Task: estimate the DFT (PBEsol) result for BaCa2F6 (P-3m1).
Answer: lattice parameter a 4.042 Å, lattice parameter c 19.61 Å, ρ_calc 3.967 g cm⁻³ and average nearest-neighbour interatomic distance 2.369 Å

Task: estimate the r²SCAN+rVV10 result for ordered Sn0.75Ge0.25Te2 (P2/m, No. 10) (remark: doubtful: it includes the strain energy of another functional's geometry).
Answer: formation energy per atom -0.09 eV per atom

Q: What does DFT (PBEsol) give for Te (tellurium) (Pm-3m, No. 221) (at 1 GPa)?
A: The lattice parameter a is 3.127 Å, the ρ_calc is 6.929 g cm⁻³, the average nearest-neighbour interatomic distance is 3.127 Å, the shortest Te–neighbor distance in the first coordination shell is 3.127 Å, the d_max from Te to its first coordination shell is 3.127 Å and the ΔV/V0 is -1.604 %.
Experimentally, Te (A8, P3121) at ambient pressure has a density of 6.23 g/cm³ (X-ray).

Task: estimate the DFT (PBEsol) result for WSnO4 (Pnna, No. 52) (+2% biaxial strain in the (100) plane, other dimensions held).
Answer: E_strained − E_unstrained 5.815 meV/atom and ⟨σ∥⟩ (tension positive) 3.688 GPa

Task: estimate the DFT (PBEsol) result for Mg3P2 (magnesium phosphide) (P-3m1, No. 164) (+1% biaxial strain in the (0001) plane).
Answer: lattice parameter a 4.178 Å, lattice parameter c 6.439 Å, ρ_calc 2.301 g cm⁻³, average nearest-neighbour interatomic distance 2.596 Å, shortest P–neighbor distance in the first coordination shell 2.536 Å and d_max from P to its first coordination shell 2.838 Å
Experimentally, unstrained Mg3P2 (Mn2O3 type, Ia-3) has a density of 2.058 g/cm³ (X-ray).

Task: estimate the DFT (PBEsol) result for ordered In0.5Ga0.5P (P3m1, No. 156).
Answer: formation energy per atom -0.26 eV per atom

Q: What does DFT (PBEsol) give for PdAuSn8 (C222)?
A: The atomic volume is 24.2 Å^3/atom.

Q: What does DFT-LDA give for ordered Zr0.5Ti0.5NI (Pmm2, No. 25)?
A: The wavenumber of the lowest-lying optical phonon at the Brillouin zone centre (negative if imaginary) is 42.28 cm⁻¹.

Q: What does vdW-DF2 give for CdCl2-type nickel(II) iodide (R-3m, No. 166) (remark: not the ground state)?
A: The magnetic moment is 0.67 Bohr magnetons per atom.

Task: estimate the PET-OMAD-S (machine-learned potential) result for TiCu (R-3m, No. 166).
Answer: formation energy per atom 0.07 eV per atom
When TiCu (P4/nmm) is measured, the formation enthalpy is -22.2 kJ/mol, or -0.115 eV/atom (powder, calorimetry).

Q: What does revTPSS give for ordered In1.5Ga0.5S3 (R3, No. 146) (-3% biaxial strain in the (0001) plane)?
A: The conduction-band effective mass is 0.09 m_e.

Q: What does DFT (PBE) give for KLaTi2Se6 (P4/mmm) (remark: doubtful: it includes the strain energy of another functional's geometry)?
A: The formation energy per atom is -1.21 eV per atom.